PBEsol run on Zn2SnTe2Se2 [P2], at 6 GPa finished: volume = 24.8 Å³/atom
r2SCAN run on zinc-blende CdO finished: volume = 16.3 Å³/atom [measured: CdO (Fm-3m): volume = 12.94 Å³/atom (diffraction)]
r2SCAN run on AuCu2Zn [P4/mmm] finished: volume = 13.5 Å³/atom
r2SCAN run on 4H-Cu [P6_3/mmc, No. 194] finished: volume = 11.5 Å³/atom [measured: Cu (Fm-3m): volume = 11.49 Å³/atom (180 K, diffraction)]
LDA run on rhombohedral Ag3BaSi [R3m, No. 160] finished: volume = 22.3 Å³/atom
LDA run on triclinic ordered Ba0.5Ca0.5Se0.5S0.5 [P1, No. 1] finished: volume = 27.6 Å³/atom
TPSS run on tetragonal ordered Ga0.5Al0.5P [P-4m2, No. 115] finished: volume = 20.7 Å³/atom
rSCAN run on tetragonal Ga2AgTi [P4/mmm, No. 123] finished: volume = 15.8 Å³/atom
PBE0 run on rhombohedral ordered In0.6Al0.4P0.6As0.4 [R3m, No. 160] finished: volume = 24.5 Å³/atom
r2SCAN run on cubic MgO [Pm-3m, No. 221] finished: volume = 9.0 Å³/atom [measured: MgO (Fm-3m): volume = 9.34 Å³/atom (diffraction)]
PBEsol+D3(BJ) run on CaO [Pm-3m] finished: volume = 11.7 Å³/atom [measured: CaO (Fm-3m): volume = 13.94 Å³/atom (298 K, diffraction)]
PBEsol run on hexagonal CdS [P6_3mc, No. 186] finished: volume = 24.7 Å³/atom [measured: CdS (F-43m): volume = 24.81 Å³/atom (diffraction)]
PBEsol run on tetragonal Pd4TaW [P4/mmm, No. 123] finished: volume = 15.1 Å³/atom
r2SCAN run on tetragonal Ag2BeGeO4 [I-4, No. 82] finished: volume = 11.8 Å³/atom
PBEsol run on cubic Cu4NbMg [F-43m, No. 216] finished: volume = 13.5 Å³/atom
r2SCAN run on CoNi2Al3 [P4/mmm] finished: volume = 11.6 Å³/atom
MACE-MPA-0 (machine-learned potential) run on Zr2PdNiZn2In2 [P-4m2] finished: volume = 17.3 Å³/atom
r2SCAN0 run on monoclinic ordered LiIn0.5Al0.5SeS [C2, No. 5] finished: volume = 22.4 Å³/atom
r2SCAN run on monoclinic AlGa2PAs2 [Cm, No. 8] finished: volume = 21.9 Å³/atom
r2SCAN run on tetragonal InSbSe2 [P4/mmm, No. 123] finished: volume = 26.0 Å³/atom
rVV10 run on rhombohedral Bi3AsSe6 [R3m, No. 160], (0001) plane strained biaxially by -1% finished: volume = 28.1 Å³/atom
LAK run on tetragonal W2VTi [P4/mmm, No. 123] finished: volume = 15.7 Å³/atom
r2SCAN run on monoclinic NbScSrBaO6 [Cm, No. 8], (001) plane strained biaxially by +0.5% finished: volume = 13.7 Å³/atom
PBEsol run on KNdSe2 [R-3m] finished: volume = 29.8 Å³/atom